Computed values

| formula | symmetry | case | method | result | experiment |
|---|---|---|---|---|---|
| tetragonal lead titanate | P4mm | -2% (001) biaxial strain | GGA-PBEsol | unit-cell edge length a 3.784 Å; density 7.715 g/cm^3; average nearest-neighbor distance 1.976 Å; longest O bond length in the first coordination shell 1.954 Å; strain component in the direction normal to (001) 6.917 % | unstrained PbTiO3 (tetragonal, P4mm): density = 7.95 g/cm³ (single crystal, 293 K); unstrained PbTiO3 (P4mm): a = 3.904, c = 4.157 Å (295 K, experimental ambient value quoted from Joseph et al.) |
| TiMoN2 | P63/mmc | - | r²SCAN | unit-cell edge length a 2.853 Å; unit cell dimension c 11.13 Å; density 7.276 g/cm^3; average nearest-neighbor distance 2.146 Å | - |
| otavite (cadmium carbonate) | - | uniaxial strain ∥ [0001]: -0.75% | GGA-PBEsol | unit-cell edge length a 4.962 Å; unit cell dimension c 16.10 Å; density 5.005 g/cm^3; average nearest-neighbor distance 1.492 Å; minimum distance from Cd to its nearest neighbors 2.295 Å; longest Cd bond length in the first coordination shell 2.295 Å | unstrained CdCO3 (G0_1 type, R-3c): a = 4.96, c = 16.33 Å; unstrained CdCO3 (otavite, R-3c): density = 5.03 g/cm³ |
| hexagonal lithium peroxide | P6_3/mmc | under 6 GPa | GGA-PBEsol | unit-cell edge length a 3.058 Å; unit cell dimension c 7.384 Å; density 2.548 g/cm^3; average nearest-neighbor distance 1.761 Å; minimum distance from Li to its nearest neighbors 1.923 Å; longest Li bond length in the first coordination shell 2.071 Å | LiO (hexagonal, P63/mmc) at ambient pressure: density = 2.363 g/cm³; LiO (P63/mmc) at ambient pressure: a = 3.164, c = 7.724 Å (diffraction) |
| rhombohedral B2AsSb | R3m | uniaxial strain ∥ [0001]: +0.75% | GGA-PBEsol | unit-cell edge length a 3.537 Å; unit cell dimension c 17.50 Å; density 5.736 g/cm^3; average nearest-neighbor distance 2.118 Å; minimum distance from B to its nearest neighbors 2.062 Å; longest B bond length in the first coordination shell 2.284 Å | - |
| rutile germanium dioxide | P4_2/mnm | under 3 GPa | GGA-PBEsol | unit-cell edge length a 4.406 Å; unit cell dimension c 2.880 Å; density 6.215 g/cm^3; average nearest-neighbor distance 1.881 Å; minimum distance from Ge to its nearest neighbors 1.881 Å; longest Ge bond length in the first coordination shell 1.906 Å | GeO2 (tetragonal, P42/mnm) at ambient pressure: a = 4.396, c = 2.863 Å; GeO2 (α, tetragonal, P42/mnm) at ambient pressure: density = 6.239 g/cm³ (293 K) |
| CaMg2Sb2 | P-3m1 | - | GGA-PBEsol | unit-cell edge length a 4.642 Å; unit cell dimension c 7.463 Å; density 3.960 g/cm^3; average nearest-neighbor distance 2.920 Å; average distance between Sb and its 7 nearest neighbours 3.019 Å | a = 4.66, c = 7.58 Å (Al2CaSi2 type, X-ray diffraction), density = 3.95 g/cm³ (Al2CaSi2 type, direct density measurement) |
| monoclinic AlBN2 | Cm | +1% (001) biaxial strain | rev-vdW-DF2 | unit-cell edge length a 5.731 Å; b 2.750 Å; unit cell dimension c 4.839 Å; density 2.953 g/cm^3; average nearest-neighbor distance 1.597 Å; minimum distance from Al to its nearest neighbors 1.859 Å | - |
| rhombohedral HgBaO2 | R-3m | -1.5% (0001) biaxial strain | r²SCAN | unit-cell edge length a 4.061 Å; unit cell dimension c 19.69 Å; density 6.553 g/cm^3; average nearest-neighbor distance 2.157 Å; minimum distance from O to its nearest neighbors 1.982 Å; longest O bond length in the first coordination shell 1.982 Å | unstrained HgBaO2 (R-3m): a = 4.099, c = 19.355 Å (powder, diffraction) |
| C15 Pt2La | - | - | GGA-PBEsol | unit-cell edge length a 7.748 Å; density 15.11 g/cm^3; average nearest-neighbor distance 2.897 Å | a = 7.776 Å (C15) |
| zinc-blende ZnS | F-43m | uniaxial strain ∥ [111]: -0.5% | GGA-PBEsol | unit-cell edge length a 5.354 Å; density 4.217 g/cm^3; average nearest-neighbor distance 2.316 Å; minimum distance from Zn to its nearest neighbors 2.316 Å; longest Zn bond length in the first coordination shell 2.319 Å; ⟨ε⊥⟩ 0.123 % | unstrained ZnS (cubic, F-43m): a = 5.409 Å; unstrained ZnS (β, F-43m): density = 4.09 g/cm³ (300 K) |
| zinc-blende gallium antimonide | - | under 4 GPa | GGA-PBEsol | unit-cell edge length a 5.977 Å; density 5.957 g/cm^3; average nearest-neighbor distance 2.588 Å; minimum distance from Ga to its nearest neighbors 2.588 Å; longest Ga bond length in the first coordination shell 2.588 Å; dilatation ΔV/V -6.281 % | GaSb (cubic, F-43m) at ambient pressure: a = 6.096 Å (300 K); GaSb (zincblende, F-43m) at ambient pressure: density = 5.614 g/cm³ |
| trigonal WAlCN | P3m1 | - | r²SCAN | unit-cell edge length a 3.111 Å; unit cell dimension c 5.640 Å; density 8.320 g/cm^3; average nearest-neighbor distance 1.956 Å | - |
| tetragonal Ge2SiC | P-4m2 | -1.5% (001) biaxial strain | r²SCAN | unit-cell edge length a 3.516 Å; unit cell dimension c 5.195 Å; density 4.792 g/cm^3; average nearest-neighbor distance 2.132 Å; minimum distance from Ge to its nearest neighbors 2.073 Å; longest Ge bond length in the first coordination shell 2.311 Å | - |
| cubic perovskite potassium tantalate | - | under 4 GPa | GGA-PBEsol | unit-cell edge length a 3.965 Å; density 7.139 g/cm^3; average nearest-neighbor distance 2.147 Å; minimum distance from O to its nearest neighbors 1.983 Å; longest O bond length in the first coordination shell 1.983 Å; dilatation ΔV/V -1.860 % | KTaO3 (cubic perovskite, Pm-3m) at ambient pressure: density = 7.022 g/cm³ (calculated from crystal structure); KTaO3 (perovskite, cubic, Pm-3m) at ambient pressure: a = 3.989 Å (298 K) |
| cubic calcium fluoride | - | +2% (111) biaxial strain | GGA-PBEsol | unit-cell edge length a 5.466 Å; density 3.179 g/cm^3; average nearest-neighbor distance 2.323 Å; minimum distance from Ca to its nearest neighbors 2.323 Å; longest Ca bond length in the first coordination shell 2.381 Å; strain component in the direction normal to (111) -1.874 % | unstrained CaF2 (cubic, Fm-3m): a = 5.46 Å, density = 3.18 g/cm³ (293 K) |
| rock-salt scandium monosulfide | - | - | GGA-PBEsol | unit-cell edge length a 5.146 Å; density 3.753 g/cm^3; average nearest-neighbor distance 2.573 Å | a = 5.165 Å (NaCl type), density = 3.66 g/cm³ (NaCl type, 298 K) |
| zinc-blende aluminum phosphide | F-43m | uniaxial strain ∥ [111]: +1% | GGA-PBEsol | unit-cell edge length a 5.479 Å; density 2.340 g/cm^3; average nearest-neighbor distance 2.370 Å; minimum distance from Al to its nearest neighbors 2.370 Å; longest Al bond length in the first coordination shell 2.380 Å; ⟨ε⊥⟩ -0.214 % | unstrained AlP (F-43m): a = 5.463 Å (synthesised from stoichiometric elements, X-ray diffraction); unstrained AlP (zincblende, F-43m): density = 2.42 g/cm³ (298 K) |
| rutile SnO2 | P42/mnm | +0.75% biaxial strain in the (001) plane | GGA-PBEsol | unit-cell edge length a 4.806 Å; unit cell dimension c 3.197 Å; density 6.778 g/cm^3; average nearest-neighbor distance 2.071 Å; minimum distance from O to its nearest neighbors 2.071 Å; longest O bond length in the first coordination shell 2.082 Å | unstrained SnO2 (P42/mnm): density = 6.95 g/cm³ (298 K); unstrained SnO2 (rutile, P42/mnm): a = 4.74, c = 3.19 Å |
| L21 AlRu2Nb | - | under 9 GPa | GGA-PBEsol | unit-cell edge length a 6.056 Å; density 9.632 g/cm^3; average nearest-neighbor distance 2.622 Å; minimum distance from Nb to its nearest neighbors 2.622 Å; longest Nb bond length in the first coordination shell 2.622 Å; dilatation ΔV/V -3.285 % | AlRu2Nb (Fm-3m) at ambient pressure: a = 6.135 Å (diffraction) |
| trigonal InAg2Au | P-3m1 | - | GGA-PBEsol | unit-cell edge length a 3.010 Å; unit cell dimension c 9.283 Å; density 12.03 g/cm^3; average nearest-neighbor distance 2.872 Å | - |
| NiCuAl2 | P4/mmm | - | GGA-PBEsol | unit-cell edge length a 2.894 Å; unit cell dimension c 5.850 Å; density 5.970 g/cm^3; average nearest-neighbor distance 2.498 Å | - |
| ceria (CeO2) | Fm-3m | under 4 GPa | GGA-PBEsol | unit-cell edge length a 5.362 Å; density 7.414 g/cm^3; average nearest-neighbor distance 2.322 Å; minimum distance from Ce to its nearest neighbors 2.322 Å; longest Ce bond length in the first coordination shell 2.322 Å; dilatation ΔV/V -1.958 % | CeO2 (Fm-3m) at ambient pressure: density = 7.13 g/cm³ (298 K); CeO2 (fluorite, Fm-3m) at ambient pressure: a = 5.41 Å (X-ray diffraction) |
| hexagonal molybdenum phosphide | P-6m2 | under 8 GPa | GGA-PBEsol | unit-cell edge length a 3.167 Å; unit cell dimension c 3.151 Å; density 7.700 g/cm^3; average nearest-neighbor distance 2.414 Å; minimum distance from Mo to its nearest neighbors 2.414 Å; longest Mo bond length in the first coordination shell 2.414 Å | MoP (P-6m2) at ambient pressure: density = 7.34 g/cm³; MoP (hP2, P-6m2) at ambient pressure: a = 3.23 Å |